{"compound": "full-Heusler Fe₂TiSi", "system": "gap: G0W0, wavelength: 589, thickness: 500", "measured": "Fe2TiSi (full Heusler L2_1, Fm-3m): band gap = 0.4 eV (film, 300 K, optical absorption)", "method": "G₀W₀@r2SCAN", "computed G₀W₀ quasiparticle gap to which the spectrum is aligned [eV]": 0.88}